Computed values

## C6H2Cl2O4 [P21/c], +2% biaxial strain in the (001) plane, other dimensions held
DD-r2SCANH results
calculated electronic band gap: 3.6 eV

## Ga7AlTeSe7 [P3m1], at 1 GPa
GW (G₀W₀@r2SCAN) results
calculated electronic band gap: 1.7 eV

## ordered Mo0.5W0.5O3 [P4mm], -0.8% uniaxial strain along [110]
HSE06@PBE results
calculated electronic band gap: 1.6 eV

## ordered In0.5Al0.5S [Pnma]
r2SCAN+rVV10 results
calculated electronic band gap: 1.1 eV

## CdPb4S4Se [R3m], +1.5% uniaxial strain along [11-20]
GW (G₀W₀@r2SCAN) results
calculated electronic band gap: 0.9 eV

## ordered InAs0.25Sb0.75 [Pc]
GGA-PBEsol results
calculated electronic band gap: 0.0 eV

## Pt-Zn compound Pt3Zn4 [R-3m]
HISS results
calculated electronic band gap: 0.0 eV

## Fe-Au compound FeAu7 [I4/mmm]
GGA-PBEsol results
calculated electronic band gap: 0.0 eV

## orthorhombic bismuth sulphide
TASK results
calculated electronic band gap: 2.3 eV
experiment: band gap 1.3 eV (298 K)

## In3PAs2 [Imm2], +1.6% biaxial strain in the (001) plane, other dimensions held
r²SCAN results
calculated electronic band gap: 0.2 eV
experiment: unstrained In3PAs2 (alloy, F-43m): band gap 0.7 eV (0 K, transmission edge and photoluminescence)

## Cu3AgCd2Si2Se8 [C2]
r2SCANh results
calculated electronic band gap: 1.4 eV

## SnSiC4P8 [P-43m]
TM results
calculated electronic band gap: 0.0 eV

## alpha-AgGaO2 [R-3m], +2.25% biaxial strain in the (0001) plane
GGA-PBEsol results
calculated electronic band gap: 0.6 eV
experiment: unstrained AgGaO2 (R-3m): optical gap 2.4 eV (powder, optical onset)

## calcium copper selenide (CaCu2Se2) [P-3m1], on the lattice of CaCu2S2
LDA results
calculated electronic band gap: 1.0 eV

## C4S6 [P21/c], at 1.5 GPa
HSE06+D3(BJ) results
calculated electronic band gap: 2.0 eV

## TiZr2C2 [Immm]
LDA results
calculated electronic band gap: 0.0 eV